First-principles data

As2Se3 [R-3m] by PBE+D3(BJ) => cell parameter a 3.773 Å, lattice parameter c 27.15 Å, density 5.755 g/cm^3, average nearest-neighbor distance 2.659 Å, average interlayer spacing 9.050 Å [experimental value: As2Se3 (amorphous): density 4.62 g/cm³ (290 K)]
Tl3Cl2I [P-6m2], (11-20) surface, 9.2 Å film by PBEsol (remark: doubtful: it includes the strain energy of another functional's geometry) => surface energy per unit area 0.1 J/m^2
Li3AgH4F8 [R-3m] by vdW-DF2 => calculated E_gap 3.2 eV
tantalum titanium carbide (TaTiC2) [P4/mmm], neutral V_C center (next to 4 Ta and 2 Ti), 32-atom cell, from the pure elements by PBE => formation energy E_f 0.7 eV
Al4N3P [Pm], neutral V_Al center (site 1 of 4), under +1.5% of biaxial strain in the (001) plane (on the ordered crystal's own axes), 32-atom cell, from the pure elements by LDA (remark: doubtful: it includes the strain energy of another functional's geometry) => formation energy E_f 3.5 eV
Co [Fm-3m] by r2SCAN => electronic DOS in a window of about ±0.4 eV centered on the Fermi energy 0.737 states/eV per atom, spin polarisation of the electronic states near the Fermi level -64.66 %, maximum local spin moment 1.968 μ_B [experimental value: Co (cubic close-packed (fcc), nanocrystalline, Fm-3m): ordered moment 1.8 μB (film, 21.6 nm, for Co, 300 K, SQUID magnetometry)]
HfNF [P-1], (001) surface, 5.3 Å film by PET-MAD-S 1.6 (machine-learned potential) => surface energy per unit area 1.3 J/m^2
calcium lead fluoride (Ca3PbF8) [P4/mmm], neutral F_i center, 24-atom cell, from the pure elements by AM05 (remark: doubtful: it includes the strain energy of another functional's geometry) => formation energy E_f -0.2 eV
NbW2S4Se2 [Cm], isolated sheet, 1 layer by r²SCAN+rVV10+SOC (remark: doubtful) => vacuum work function 5.9 eV
hafnium tin sulfide (HfSn4S10) [P-3m1], Sb_S center (site 3 of 5), 3.33% Sb by PBE+D3(BJ) (remark: doubtful: the moment doesn't fit the electron count, so bands are partly filled on this k-mesh) => cell spin magnetic moment 0.750 μ_B, maximum local spin moment 0.123 μ_B
PdPt5Ge3 [Amm2], (010) surface, 5.8 Å film by PBE => vacuum work function 5.1 eV
hafnium zirconium tantalum selenide (HfZrTaSe6), Bi_Se center (next to 2 Ta and 1 Zr) in a sheet, 1 in 18 by PBE => electronic DOS in a window of about ±0.4 eV centered on the Fermi energy 0.335 states/eV per atom
Ga2PAs [P3m1], (11-20) slab, 3.9 Å film by PBE+D3(BJ) => ionization potential 5.6 eV
hafnium zirconium oxide (HfZrO4) [C2/m], isolated sheet, 2 layers by PBE+D3(BJ) => energy of cleavage 0.4 J/m^2
Sc2PBr3 [P4/mmm] by PET-MAD-S 1.6 (machine-learned potential) => bulk modulus 61 GPa
titanium antimonide (Ti2Sb) [I4/mmm], (0 0 1) slab, 22.2 Å film by PBE => electronic DOS in a window of about ±0.2 eV centered on the Fermi energy 0.931 states/eV per atom
o-HfO2 [Pca21], (1 0 0) slab, 5.2 Å film by LDA => electron affinity χ 3.7 eV [experimental value: HfO2 (phase not stated): electron affinity 2.5 eV]
BiInAsSb [R3m] by PBE => V/N 29 Å³/atom
magnesium cadmium telluride (MgCdTe2) [P3m1], (11-20) slab, 4.5 Å film by PBE => electron affinity χ 2.8 eV
Ta-W-Mo compound TaWMo [Fmm2], (0 1 0) slab, 9.1 Å film by PBEsol => vacuum work function 4.8 eV
In2NP [P3m1], (11-20) surface, 3.8 Å film by PBEsol => ionization potential 5.4 eV
SiC [P63/mmc], (10-10) slab, 5.0 Å film by PBE => average nearest-neighbor distance 1.983 Å, z_max − z_min of the slab's atomic positions 3.911 Å, shortest interatomic distance d_min 1.971 Å
PdCuSn2 [R3] by PBEsol => formation energy from the elements -0.3 eV per atom
gallium aluminum arsenide (Ga5AlAs6) [P1], neutral As_Ga center (site 3 of 5), 24-atom cell, from the pure elements by PET-MAD-S 1.6 (machine-learned potential) => formation energy E_f 2.2 eV